Computed values

| Crystal | Space group | System | expt. | Method | Remark | Result |
|---|---|---|---|---|---|---|
| ScPO4 | I-4 | - | - | DFT-LDA | - | electron effective mass 0.68 m_e |
| BiSb3Te6 | R3m | +2.4% uniaxial strain along [1-100] | - | PET-MAD-S 1.6+D3(BJ) (machine-learned potential) | - | ΔE vs. the undeformed cell 2.291 meV atom⁻¹; uniaxial stress (+ tensile, − compressive) 0.932 GPa |
| MgGeO2 | Cm | - | - | DFT-LDA | doubtful: it includes the strain energy of another functional's geometry | ΔEf -2.0 eV atom⁻¹ |
| Hf2TiO6 | Immm | 4 GPa | - | GGA-PBEsol | - | lattice parameter a 3.509 angstrom; b lattice parameter 4.938 angstrom; unit-cell parameter c 10.42 angstrom; mass density 9.215 g/cm^3; average nearest-neighbor distance 2.102 angstrom; shortest Ti–X distance (X in the first shell) 2.080 angstrom |
| Ni3Pd | Fm-3m | - | - | PET-OMat-S (machine-learned potential) | - | ΔEf 0.1 eV atom⁻¹ |
| In2Al2N3P | Pmm2 | - | - | DFT-LDA | - | average DOS within approximately ±0.2 eV of the Fermi level 0.081 states/eV per atom |
| Li4SrN2 | I4_1/amd | -1.5% (001) biaxial strain | - | PET-MAD-S 1.6+D3(BJ) (machine-learned potential) | - | ΔE vs. the undeformed cell 2.534 meV atom⁻¹; mean in-plane stress σ∥ (positive = tensile) -2.029 GPa |
| gallium arsenide (GaAs) | P6_3mc | constrained to the GaP lattice | GaAs (P63mc): highest zone-centre phonon = 267 cm⁻¹ (nanostructure, Raman scattering at room temperature) | GGA-PBE | without LO-TO splitting | highest phonon wavenumber at q = 0 (without LO–TO splitting) 294 cm-1 |
| ordered Li2AuSi0.5Sn0.5 | R3m | - | - | r²SCAN | - | average DOS within approximately ±0.2 eV of the Fermi level 0.240 states/eV per atom |
| Zn2HgSeTe2 | I-4m2 | - | - | WC | - | volume per atom 28 Å³ per atom |
| ordered W0.5Mo0.5Se2 | P-6m2 | - | - | rVV10 | - | softest optical mode frequency at q = 0 (negative if unstable) 22.44 cm-1 |
| Ge7Sn | Amm2 | - | - | GGA-PBEsol | doubtful | average DOS within approximately ±0.2 eV of the Fermi level 0.043 states/eV per atom |
| Zn6SnO8 | Fm-3m | - | - | r²SCAN | without LO-TO splitting | highest phonon wavenumber at q = 0 (without LO–TO splitting) 608 cm-1 |
| zinc-blende cadmium sulfide | F-43m | - | volume = 24.81 Å³/atom (diffraction) | PBE+D3(BJ) | - | volume per atom 25 Å³ per atom |
| W4S7Se | Pm | -0.5% uniaxial strain along [010] | - | GFN1-xTB (tight binding) | - | hole effective mass (harmonic mean over directions) 0.685 m_e; ΔE vs. the undeformed cell 0.262 meV atom⁻¹; uniaxial stress (+ tensile, − compressive) -0.983 GPa |
| InB3P4 | P-43m | on the lattice of GaB3P4 | - | MACE-MPA-0 (machine-learned potential) | - | B0 176 GPa |
| CoPtB2 | Amm2 | on the lattice of CoNiB2 | - | GGA-PBE | - | average DOS within approximately ±0.2 eV of the Fermi level 0.358 states/eV per atom; average electron speed at the Fermi level 4.833 10⁵ m/s |
| Mg2Cr3O8 | P6_3mc | - | - | PBE+U | - | ΔEf -2.4 eV atom⁻¹ |
| rhombohedral graphite (C) | R-3m | +2% biaxial strain in the (0001) plane, other dimensions held | - | r2SCAN+rVV10 | - | ΔE vs. the undeformed cell 26.36 meV atom⁻¹; mean in-plane stress σ∥ (positive = tensile) 23.43 GPa |
| RuCoNi2Si8 | P4mm | -4.5% biaxial strain in the (100) plane | - | PET-OMat-S (machine-learned potential) | - | ΔE vs. the undeformed cell 40.50 meV atom⁻¹; mean in-plane stress σ∥ (positive = tensile) -11.52 GPa |
| YAl4BN6 | P3m1 | - | - | r²SCAN | - | electron effective mass 1.70 m_e |
| RbBiO2 | R-3m | - | - | GGA-PBEsol | - | ΔEf -1.3 eV atom⁻¹ |
| Heusler Co2MnSi | Fm-3m | constrained to the Co2MnGa lattice | unstrained Co2MnSi (full-Heusler, Fm-3m): band gap = 0 eV (metallic, no gap) | r²SCAN | - | calculated Eg 0.0 eV |
| CuBiOTe | P4/nmm | +2% (100) biaxial strain, out-of-plane dimension fixed | - | GGA-PBEsol | doubtful | average DOS within approximately ±0.2 eV of the Fermi level 0.117 states/eV per atom |